Pt₃Pd₄Hf (Immm) | r2SCAN | computed band gap in the presence of spin-orbit coupling: 0.00 eV
MnNi4Au (F-43m) | r2SCAN | computed band gap in the presence of spin-orbit coupling: 0.00 eV
ordered Hf₀.₅Zr₀.₅Al₂ (F4̄3m) | r2SCAN | computed band gap in the presence of spin-orbit coupling: 0.00 eV
Al₃CrTa₂ (R3̄m) | r2SCAN | computed band gap in the presence of spin-orbit coupling: 0.00 eV
Pt₂ErSi₂ (I4/mmm) | r2SCAN (remark: 4f levels left out) | computed band gap in the presence of spin-orbit coupling: 0.00 eV
BiCd₂KCsSb (P3m1) | HSE06 | computed band gap in the presence of spin-orbit coupling: 0.34 eV
In₃CuPt₄Ba₂ (P4̄m2) | r2SCAN | computed band gap in the presence of spin-orbit coupling: 0.00 eV
CuZr₆Sb₂ (P6̄2m) | r2SCAN | computed band gap in the presence of spin-orbit coupling: 0.00 eV
GaPtEr (Pnma) | r2SCAN (remark: 4f levels left out) | computed band gap in the presence of spin-orbit coupling: 0.00 eV
Sn₃Ni₂₀B₆ (Fm3̄m) | r2SCAN | computed band gap in the presence of spin-orbit coupling: 0.00 eV
AlZnAu₆ (P6̄m2) | r2SCAN | computed band gap in the presence of spin-orbit coupling: 0.00 eV
PtTe (R3̄m) | r2SCAN+rVV10 | computed band gap in the presence of spin-orbit coupling: 0.00 eV [measured: band gap 0 eV (a metal, no gap)]
Pt₂Ni (Immm) | r2SCAN | computed band gap in the presence of spin-orbit coupling: 0.00 eV
ScCe₃Rb₄Te₈ (R3̄m) | r2SCAN+rVV10 | computed band gap in the presence of spin-orbit coupling: 0.85 eV
Pu₂LiF₈ (C2/m) | r2SCAN | computed band gap in the presence of spin-orbit coupling: 0.00 eV
K3BiOs2O9 (P-3m1) | r2SCAN | computed band gap in the presence of spin-orbit coupling: 0.00 eV